DFT results

| formula | space group | case | functional | remark | volume [Å³ per atom] | measured |
|---|---|---|---|---|---|---|
| PtIr2 | P-3m1, no. 164 | - | MACE-MPA-0 (machine-learned potential) | - | 14.7 | - |
| Sr2AuNi2 | Immm, no. 71 | - | BEEF-vdW | - | 22.8 | - |
| HfZrCS | P63mc | - | r²SCAN+SOC | - | 15.2 | - |
| LaAgMg4In | P4/mmm | - | DFT (PBEsol) | - | 24.2 | - |
| RbY2InS4 | P-6m2, no. 187 | (11-20) in-plane biaxial strain of +2% | CHGNet 0.3.0 (machine-learned potential) | - | 27.7 | - |
| GaAl2P3 | C222, no. 21 | - | PET-OMAD-S (machine-learned potential) | - | 20.4 | - |
| cubic CaSiO3 perovskite | Pm-3m, no. 221 | (110) in-plane biaxial strain of +4.5% | DFT (r2SCAN) | - | 9.8 | unstrained CaSiO3 (P-1): volume = 13.23 Å³/atom (diffraction) |
| T′-La2CuO4 | I4/mmm, no. 139 | (100) in-plane biaxial strain of -1.5% | r²SCAN+SOC | doubtful: the cell isn't fully relaxed | 14.1 | unstrained La2CuO4 (Cmce): volume = 13.63 Å³/atom (diffraction) |
| Ge3Si11 | R3m | - | PET-OMAD-S (machine-learned potential) | - | 20.5 | - |
| ordered Sr0.8Ca0.2S | I4/mmm, no. 139 | - | AM05 | - | 26.1 | - |
| Si5C3 | R3m, no. 160 | - | DFT (PBEsol) | - | 12.2 | - |
| BFCl2 | Cmcm, no. 63 | P = 1.5 GPa | r²SCAN+D3(BJ) | - | 19.2 | - |